When L12 LaSn3 [Pm-3m] is calculated with GGA-PBE, the shear modulus (Hill average) is 27.17 GPa, the Young's modulus (Hill average) is 69.85 GPa, the elastic constant C11 is 79.26 GPa, the elastic constant C12 is 41.64 GPa, the elastic constant C44 is 34.77 GPa and the Poisson's ratio (Hill average) is 0.285. Experiment gives LaSn3 (Pm-3m) a Young's modulus of 64 GPa (nanoindentation), a C11 of 70.5 GPa (295 K, inelastic neutron scattering), a C12 of 42 GPa (295 K, inelastic neutron scattering) and a C44 of 33.5 GPa (295 K, inelastic neutron scattering).